First-principles data

Experimentally, TiO2 (I41/amd) has a volume of 11.36 Å³/atom (diffraction). When anatase titanium dioxide in I41/amd is calculated with PET-OMat-S+D3(BJ) (machine-learned potential), the V/N is 11 Å^3/atom.
We ran GGA-PBEsol on WPt5 in P-62m (at 6 GPa) and found that its V/N is 15 Å^3/atom.
We ran GGA-PBEsol on Cu2InSb2 in P-3m1 and found that its V/N is 22 Å^3/atom.
In experiments on Ag2HgI4 (I-4), the volume is 36.01 Å³/atom (diffraction). We ran HSE on Ag2HgI4 in I-42m and found that its V/N is 40 Å^3/atom.
We ran LDA on Ca3Cu2 in P-3m1 and found that its V/N is 24 Å^3/atom.
When In3AlPAs3 in Pmm2 is calculated with B3LYP, the V/N is 27 Å^3/atom.
We ran SevenNet-0 (machine-learned potential) on HfVSn in I4/mmm (remark: doubtful: it relaxed to a cell whose proportions differ from the given one's by over 8%) and found that its V/N is 20 Å^3/atom.
When ScNbMn2 in P4/mmm is calculated with r²SCAN, the V/N is 18 Å^3/atom.